Computed values

monoclinic HfZrS3 [C2/m], under uniaxial strain of +2.4% in the [100] direction; PET-MAD-S 1.6 (machine-learned potential); volume 20.3 Å^3/atom
cubic Sc2GeO4 [Fd-3m]; GGA-PBEsol; volume 13.0 Å^3/atom
tetragonal Hf2CoIn [P4/mmm]; PET-OMat-S (machine-learned potential); volume 18.8 Å^3/atom
M-niobium(V) oxide [I4/mmm], under uniaxial strain of +2% in the [110] direction; HSE; volume 14.2 Å^3/atom [experimental value: unstrained Nb2O5 (I4/mmm): volume 14.29 Å³/atom (diffraction)]
trigonal RhNiAl [P3m1]; MS-B86bl (remark: doubtful); volume 13.2 Å^3/atom
trigonal Ti3SbO2 [P-3m1], under 3 GPa; GGA-PBEsol; volume 12.4 Å^3/atom
triclinic Sc2InGa2N5 [P1]; GGA-PBEsol; volume 10.8 Å^3/atom
hexagonal Zr6RuTeSe [P-6]; r²SCAN; volume 20.8 Å^3/atom
Ni2Ge3 [C2/c]; r²SCAN; volume 15.3 Å^3/atom
tetragonal Mo8Cr [I4/mmm], +1% isotropic strain within the (001) plane; r²SCAN+rVV10; volume 15.3 Å^3/atom
triclinic Sr4As2ClBr [P-1]; HSE; volume 31.9 Å^3/atom
Co5PdAl6 [Cmmm]; r²SCAN; volume 11.9 Å^3/atom
tetragonal Cr3FeAl4 [P4/mmm]; MACE-MPA-0 (machine-learned potential) (remark: not the ground state); volume 13.5 Å^3/atom
trigonal Hf2SSe3 [P3m1], -2% isotropic strain within the (0001) plane; rev-vdW-DF2; volume 23.4 Å^3/atom
Fe2AgGa3 [P4/mmm]; GGA-PBEsol; volume 13.1 Å^3/atom
orthorhombic CsAlSe2 [Immm], under 8 GPa; GGA-PBEsol; volume 25.2 Å^3/atom
trigonal Ag2CuIn [P3m1], under 16 GPa; GGA-PBEsol; volume 15.0 Å^3/atom
tetragonal Au5Zn3 [P4/mmm], +1.5% isotropic strain within the (001) plane; HSE; volume 16.5 Å^3/atom
tetragonal SrNi2Ga2 [P4/nmm]; MACE-MPA-0 (machine-learned potential); volume 18.4 Å^3/atom
Eu2STe [P4/mmm], +2% uniaxial strain along [100]; GGA-PBEsol; volume 28.5 Å^3/atom
monoclinic lithium orthotantalate (Li3TaO4) [Pm]; SCAN+rVV10 (remark: doubtful: the cell isn't fully relaxed); volume 11.6 Å^3/atom [experimental value: Li3TaO4 (C2/c): volume 9.43 Å³/atom (293 K, diffraction)]
orthorhombic Al4NAs3 [Pmm2]; GFN1-xTB (tight binding); volume 18.6 Å^3/atom
Y2O2Te [I4/mmm], +1% biaxial strain in the (110) plane; vdW-DF-cx; volume 19.0 Å^3/atom
tetragonal Sr2Rh4NiP3 [P-4m2]; MACE-MPA-0 (machine-learned potential); volume 17.1 Å^3/atom
tetragonal Fe5PtCoNi3 [P4mm]; MACE-MPA-0 (machine-learned potential); volume 12.1 Å^3/atom
cubic ZrCu3S4 [P-43m]; LDA; volume 19.6 Å^3/atom
Mg2ZrAg [I4/mmm]; PET-OMat-S (machine-learned potential); volume 20.6 Å^3/atom
orthorhombic niobium monoselenide (NbSe) [Cmcm]; GGA-PBEsol; volume 17.3 Å^3/atom
Nb8Au [I4/mmm]; GGA-PBEsol; volume 17.5 Å^3/atom
rhombohedral Zn8SeTe7 [R3m]; GGA-PBEsol; volume 27.2 Å^3/atom
Ag3LaGa2O6 [C2/m], +1% uniaxial strain along [100]; HSE; volume 14.1 Å^3/atom
bcc chromium, -0.5% isotropic strain within the (001) plane; OFR2; volume 11.0 Å^3/atom [experimental value: unstrained Cr (Im-3m): volume 11.99 Å³/atom (diffraction)]